DFT results

## tetragonal FeGe2 (P42/mnm)
HSE results
calculated Eg: 0.2 eV
lab value: FeGe2 (I4/mcm): band gap 0 eV (metallic, no gap)

## monoclinic LiCuSnO4 (C2/m)
r²SCAN results
calculated Eg: 0.9 eV

## orthorhombic LaGaSb2 (C2221)
HSE results
calculated Eg: 0.0 eV

## In2GaBr3 (Immm)
HSE results
calculated Eg: 1.6 eV

## monoclinic BaMnV2O8 (C2/m)
HSE results
calculated Eg: 3.4 eV

## trigonal RhIrAsO6 (P-31c)
HSE results
calculated Eg: 0.0 eV

## orthorhombic Ag2AuZn3 (Fmmm)
r²SCAN results
calculated Eg: 0.0 eV

## rhombohedral BiSc(BO3)2 (R-3)
HSE results
calculated Eg: 5.1 eV

## KLaSiTe4 (P21)
HSE results
calculated Eg: 2.0 eV

## orthorhombic ZnSb (Pbca)
r²SCAN+rVV10 results
calculated Eg: 0.2 eV
lab value: band gap 0.5 eV (298 K)

## KBaFeF6 (P312)
HSE results
calculated Eg: 5.5 eV

## monoclinic CsV(PO4)2 (C2/m)
HSE results
calculated Eg: 2.3 eV

## monoclinic Ca3Be2(HPO4)2(PO4)2·4H2O (P21/c)
HSE results
calculated Eg: 7.2 eV

## orthorhombic Co2Ir (Immm)
r²SCAN results
calculated Eg: 0.0 eV

## tetragonal Ra2LaAmO6 (I4/m)
r²SCAN results
calculated Eg: 1.7 eV

## orthorhombic AgPtGaO4 (Imma)
HSE results
calculated Eg: 2.2 eV

## orthorhombic Ba2Ac2S5 (Cmce)
HSE results
calculated Eg: 3.0 eV

## tetragonal NiIr2Zn4 (I4/mmm)
r²SCAN results
calculated Eg: 0.0 eV

## cubic CrFeRuSi (F-43m)
r²SCAN results
calculated Eg: 0.4 eV

## tetragonal AgCu2MnS4 (I-42m)
HSE results
calculated Eg: 0.0 eV

## Li3Mg5PbBi3 (R3m)
HSE results
calculated Eg: 0.7 eV

## monoclinic Rb2Sc2USe6 (C2/m)
HSE results
calculated Eg: 2.4 eV

## tetragonal Rb3PdF5 (P4/mbm)
r²SCAN results
calculated Eg: 2.8 eV

## hexagonal Mn3Ni3AsP2 (P-62m)
r²SCAN results
calculated Eg: 0.0 eV

## monoclinic Sr5Au2N2 (C2/m)
HSE results
calculated Eg: 0.0 eV

## NaCa2PaSe4 (P2/m)
r²SCAN+rVV10 results
calculated Eg: 0.0 eV

## Cs2ZnOs(CN)6 (Fm-3m)
HSE results
calculated Eg: 5.4 eV

## K2Li2TeSe (P4mm)
HSE results
calculated Eg: 3.3 eV

## FrNaFe2Cl8 (C2/m)
HSE results
calculated Eg: 3.6 eV

## tetragonal Sr2PtGa7 (P-4m2)
r²SCAN results
calculated Eg: 0.0 eV

## rhombohedral AuGaO2 (R-3m)
HSE results
calculated Eg: 1.0 eV

## orthorhombic Ba3In2Sn3 (Cmcm)
r²SCAN results
calculated Eg: 0.0 eV